Computed values

With GW (G0W0@PBE), we obtain for O₄Pb₃Sn (I4mm, tetragonal) a calculated VBM–CBM gap of 1.3 eV. With PBE, we obtain for BaSrZr2S6 (P-6m2) (at 8 GPa) a lattice constant a of 6.529 Å, a c-axis length of 5.976 Å, a calculated density of 4.514 g cm⁻³, an average nearest-neighbour interatomic distance of 2.664 Å, a minimum first-shell coordination distance d_min of S of 2.512 Å and a maximum distance from S to its first-shell neighbors of 2.515 Å. With MACE-MPA-0+D3(BJ) (machine-learned potential), we obtain for InN₂Sc (R3̄m, rhombohedral) an average volume per atom of 12 Å^3/atom. Calculations on Ca₆Cr₄O₁₅Y₂ (C2, monoclinic) with r2SCAN yield a maximum atom-resolved spin moment of 2.850 μ_B. Calculations on AgAl₃ (P4/mmm, tetragonal) (-2% biaxial strain in the (001) plane) with LDA (remark: doubtful) yield a density of states within about 0.2 eV of the Fermi energy of 0.349 states/eV per atom and a ⟨v_F⟩ of 9.797 10⁵ m/s. With r2SCAN, we obtain for magnesium fluoride (Imma, orthorhombic) (started as Imma) (remark: doubtful: it includes the strain energy of another functional's geometry) a ΔE relative to Pa3̄ of 103.3 meV atom⁻¹. With PET-OMAD-S (machine-learned potential), we obtain for C₃GeSi₄ (Amm2, orthorhombic) an E_f of 0.2 eV/atom. With HSE06@PBE, we obtain for Bi₂Sb₂SnTe₇ (P3̄m1, trigonal) (remark: doubtful: the step to a band edge, which was taken from another method's bands, may not hold here) a calculated VBM–CBM gap of 0.3 eV. With HSE06@PBE, we obtain for Ga₃InN₄ (P6̄m2, hexagonal) a calculated VBM–CBM gap of 1.7 eV. In experiments on In0.25Ga0.75N (alloy, wurtzite, P63mc), the band gap is 2.71 eV (film, spectroscopic ellipsometry). Calculations on AgBiO₂ (C2/c, monoclinic) with PBEsol yield a calculated direct band gap of 1.546 eV. With revPBE, we obtain for TiAl3-type InPd₃ (I4/mmm, tetragonal) (started as I4/mmm (form 2)) an E_f of -0.4 eV/atom. Calculations on SSeW (R3m, rhombohedral) with HSE06@PBE yield a calculated VBM–CBM gap of 1.3 eV. Measurements on SSeW (R3m) find an optical gap of 1.77 eV (film, 1 layer, 295 K, micro-photoluminescence peak). With LDA, we obtain for ruthenium a density of states within about 0.2 eV of the Fermi energy of 0.791 states/eV per atom. With r2SCAN, we obtain for defect chalcopyrite HgGa2Se4 (I-4) a calculated direct band gap of 1.381 eV. Experiment gives HgGa2Se4 (I-4) a smallest direct gap of 1.95 eV (thiogallate, 300 K, optical). Calculations on CHf₃N₂ (C2/m, monoclinic) with PET-OMAD-S (machine-learned potential) yield a relative energy vs. the C2/m ordering with 44% heteroatomic pairs of -3.096 meV atom⁻¹. Calculations on LuAlO3 (P63/mmc) with SCAN yield an electron effective mass m* of 0.37 m₀. With r2SCAN, we obtain for Si4GeSn3 (Cm) (remark: doubtful: the gap is so narrow that the bands may be inverted) a hole conductivity effective mass (directional harmonic mean) of 0.105 m₀. Calculations on Sr2NiB6O12 (R-3) with PBE+U yield a lattice constant a of 6.952 Å and a c-axis length of 16.57 Å. Calculations on Ga2AsCl (Pmn21) (-2% biaxial strain in the (001) plane) with PBEsol yield a maximum distance from Cl to its first-shell neighbors of 2.546 Å and a strain perpendicular to the (001) plane of 1.977 %. With PBEsol, we obtain for Li₂O₆PTa (R3, rhombohedral) an electron effective mass m* of 1.18 m₀. With PET-OMat-S (machine-learned potential), we obtain for InAl2Sb2As (P3m1) an elastic stiffness constant C44 of 23.52 GPa. With vdW-DF-C09, we obtain for As₂BaPd₂ (P4/mmm, tetragonal) an average volume per atom of 21 Å^3/atom. Calculations on BaNiP (P213) with PBE yield a magnetic moment per atom of 0.0 Bohr magnetons per atom. Calculations on GeSi₃Sn₄ (Pm, monoclinic) with PET-OMAD-S (machine-learned potential) yield an average volume per atom of 27 Å^3/atom. With r2SCAN, we obtain for C36 Co₂Nb (+1.6% uniaxial strain along [1-100]) an average volume per atom of 12 Å^3/atom. In the lab, unstrained Co2Nb (Fd-3m) shows a volume of 12.95 Å³/atom (diffraction). Calculations on Na2CO3 (C2/m) (-1.5% biaxial strain in the (001) plane) with PBEsol+D3(BJ) (remark: doubtful) yield a hole conductivity effective mass (directional harmonic mean) of 2.664 m₀. With PBEsol, we obtain for Hf2GeSiO8 (Cmm2) an average volume per atom of 10 Å^3/atom. With PBEsol, we obtain for Se₅Sn₄Zn (I4/mmm, tetragonal) (at 6 GPa) a lattice constant a of 4.034 Å, a c-axis length of 28.09 Å, a calculated density of 6.796 g cm⁻³, an average nearest-neighbour interatomic distance of 2.719 Å, a minimum first-shell coordination distance d_min of Se of 2.546 Å and a maximum distance from Se to its first-shell neighbors of 2.909 Å. Calculations on GaN₂Sc (P3m1, trigonal) with GW (G0W0@PBE) yield a calculated VBM–CBM gap of 3.1 eV. Calculations on strontium stannate (Pm3̄m, cubic) (on the lattice of SrRuO3) with PBEsol yield a calculated VBM–CBM gap of 3.0 eV. In the lab, unstrained SrSnO3 (Pnma) shows a band gap of 4.1 eV. Calculations on Y2GeSiO7 (C2/m) with PBEsol yield a calculated direct band gap of 4.425 eV. With SevenNet-l3i5 (machine-learned potential), we obtain for YSc2In2N5 (P1) an arithmetic mean of the Voigt and Reuss shear moduli of 88.69 GPa, a modulus of elasticity (Hill average) of 226.9 GPa, a frequency of the highest optical mode at Γ in the computed cell of 566.0 cm⁻¹, an energy relative to the C2/m ordering of 5.787 meV atom⁻¹, a ν_VRH of 0.279 and a longitudinal wave velocity of the polycrystalline aggregate of 6.843 km/s.